Calculated properties

compound & symmetry & case & experimental value & functional & remark & calculated bandgap [eV] \\
\hline
Ni$_{2}$Pd$_{2}$Sn$_{3}$ & Amm2 & same cell size and shape as Ni$_{2}$Cu$_{2}$Sn$_{3}$ & - & GGA-PBEsol & - & 0.0 \\
AgAl$_{6}$Sn & P4/mmm & - & - & r²SCAN & - & 0.0 \\
Sr$_{4}$Al$_{2}$Ge$_{2}$BiAs & Pm & - & - & WC & - & 0.0 \\
ZrSe2 & R-3m & - & ZrSe2 (P-3m1): band gap = 1.12 eV (single crystal, optical absorption) & rev-vdW-DF2 & doubtful: the gap is so narrow that the bands may be crossed or inverted & 0.1 \\
WMo$_{3}$Se$_{3}$Te$_{5}$ & P3m1 & - & - & HSEsol & - & 0.5 \\
Sr4SbPBr2 & P2_1/m, No. 11 & - & - & r²SCAN & - & 1.3 \\
CuAsSe$_{4}$ & C2/m & shear strain of +3.6% between the [100] and [010] directions & - & HSE & - & 0.0 \\
Ga$_{2}$AlP$_{2}$As & I4/mmm & - & - & N12-SX & - & 0.0 \\
Ti2Sn3S5Se5 & Cm & +4.5% biaxial strain in the (001) plane, other dimensions held & - & rev-vdW-DF2 & doubtful: the gap is so narrow that the bands may be crossed or inverted & 0.1 \\
Sn3ZrS4Se4 & P2/m & - & - & r2SCAN+D3(BJ) & - & 0.5 \\
WMoS$_{4}$ & Cm & - & WMoS4 (alloy, P63/mmc): band gap = 1.4 eV (photoluminescence at ambient conditions) & HSEsol & - & 1.4 \\
anti-CdI2-type Ti$_{2}$O & - & [0001] axis strained by +1%, remaining dimensions unchanged & - & GFN1-xTB (tight binding) & - & 0.0 \\